Simulation summary

According to HISS, C4H5BrClN3 in P-1 (at 0.5 GPa) (remark: doubtful) has a hole mass (harmonic mean over directions) of 1.408 m_e.

At the revTPSS level, CoRhCl6 in R-3 (6 GPa) shows a density of states within about 0.2 eV of the Fermi level of 0.855 states/eV per atom, a spin polarisation near the Fermi level of 12.68 % and a largest spin moment on one atom of 2.250 μB.

According to LDA, TaW2Rh in Fm-3m (remark: doubtful: it includes the strain energy of another functional's geometry) has an energy of formation of 0.17 eV per atom.

According to PBEsol, MgZnGa in I4mm has a lowest optical phonon at the zone centre (negative if imaginary) of 121.6 cm⁻¹.

At the LAK level, Zn2Si in Fm-3m shows a volume of 17.3 Å³ per atom.

At the r2SCAN level, V2WSi6 in C222 (+2% [001] uniaxial strain, lateral dimensions fixed) shows a mean distance to the nearest neighbour of 2.511 Å, a shortest distance from W to its first shell of neighbours of 2.581 Å and a longest distance from W to its first shell of neighbours of 2.657 Å.

At the PET-MAD-S 1.6 (machine-learned potential) level, In3Te2 in R-3m shows a bulk modulus of 31 GPa.

At the PET-MAD-S 1.6 (machine-learned potential) level, Ba2WGaO6 in Fm-3m shows a shear modulus (Hill average) of 94.51 GPa, a Young's modulus (Hill average) of 236.3 GPa, an elastic constant C11 of 255.7 GPa, an elastic constant C12 of 108.5 GPa, an elastic constant C44 of 111.7 GPa and a Poisson's ratio (Hill average) of 0.250.

At the r2SCAN level, Pd2CoNi4 in Imm2 shows a density of states within about 0.2 eV of the Fermi level of 1.067 states/eV per atom, a spin polarisation near the Fermi level of -75.53 % and a largest spin moment on one atom of 2.121 μB.

At the r2SCAN level, rammelsbergite (NiAs2) in Pnnm shows a longest distance from Ni to its first shell of neighbours of 2.385 Å.

At the PBEsol level, In5GaAs3Sb3 in Pmm2 (remark: doubtful) shows an extinction coefficient at 589 nm of 1.618.

According to PBEsol, Co2Se3 in P21/m has a calculated band gap of 0.00 eV.

According to r2SCAN, hexagonal C40 TiSi2 (4.5 GPa) has a lattice constant a of 4.658 Å, a lattice constant c of 6.509 Å, a density of 4.237 g/cm³, a mean distance to the nearest neighbour of 2.542 Å, a shortest distance from Ti to its first shell of neighbours of 2.563 Å and a longest distance from Ti to its first shell of neighbours of 2.729 Å. In experiments on TiSi2 (P6422), a = 4.69, c = 6.49 Å (film, Bragg-Brentano X-ray diffraction). In experiments on TiSi2 (orthorhombic, pseudo-tetragonal) at ambient pressure, the density is 3.85 g/cm³ (X-ray density).

According to MACE-MPA-0 (machine-learned potential), Sr2CdPBi in P21/m has a volume of 34.0 Å³ per atom.

According to r2SCAN, Co2Pt in P-3m1 ((0001) plane strained biaxially by +2%) has a net moment of 1.39 μB per atom.

According to PBEsol, In3Al3N4As2 in P3m1 has an energy of formation of -0.28 eV per atom.

At the MACE-MPA-0 (machine-learned potential) level, FeIr4Mg3 in P4/mmm shows an elastic constant C44 of 105.9 GPa, a Poisson's ratio (Hill average) of 0.300, a longitudinal speed of sound in a polycrystal of 4.710 km/s, a transverse speed of sound in a polycrystal of 2.519 km/s and an elastic Debye temperature of 342.4 K.

At the r2SCAN+D3(BJ) level, C2N2O in Cmce shows a calculated band gap of 5.26 eV.

According to r2SCAN, In2AlGaSe4 in P1 ((010) plane strained biaxially by +1.6%) has a hole mass (harmonic mean over directions) of 0.321 m_e.

At the HSE06 level, CaLa3Se4 in Cmmm shows an energy of formation of -2.17 eV per atom.

At the AM05 level, Sc5AsSe4 in Immm (remark: doubtful: it includes the strain energy of another functional's geometry) shows an energy of formation of -1.60 eV per atom.

At the SevenNet-l3i5 (machine-learned potential) level, BeMn3Te4 in P-4m2 (ε_[110] = +2.25%, uniaxial) shows a volume of 29.9 Å³ per atom.

According to B3LYP, Sr3ZrTi2O9 in Cmmm (at 6 GPa) has a calculated band gap of 4.09 eV.

At the SCAN level, Ba3ScO in Pm-3m shows a density of states within about 0.2 eV of the Fermi level of 1.559 states/eV per atom.

At the B3PW91 level, InGa3P2Sb2 in Cmm2 (+3% [100] uniaxial strain, lateral dimensions fixed) shows a calculated smallest direct gap of 0.786 eV.

According to HSE06, YGa3N4 in Pmm2 has a calculated band gap of 2.55 eV.

At the PBEsol+DMFT level, La4NiPdN4 in Cmmm ((001) plane strained biaxially by +3.6%) shows a calculated band gap of 0.00 eV.

At the HSE06+D3 level, ZrSn2S2Se4 in Cm (1 GPa) shows a calculated smallest direct gap of 1.480 eV.

At the PBEsol level, Nb2Al in I4/mmm (lattice fixed to that of Nb2In) shows a density of states within about 0.2 eV of the Fermi level of 1.089 states/eV per atom, a mean Fermi velocity of 2.886 10⁵ m/s, a shear modulus (Hill average) of 40.44 GPa, a Young's modulus (Hill average) of 106.3 GPa, an elastic constant C11 of 147.6 GPa and an elastic constant C12 of 114.6 GPa.

According to SevenNet-l3i5 (machine-learned potential), Ba3Zn2Sn4 in C2/m has a lowest optical phonon at the zone centre (negative if imaginary) of 18.75 cm⁻¹.

At the SevenNet-l3i5 (machine-learned potential) level, Zn9Te2SeC9 in P-62m (remark: without LO-TO splitting) shows a top optical phonon of 1648 cm⁻¹.

According to PBEsol, GaB4As3PSb in P1 has a volume of 15.5 Å³ per atom.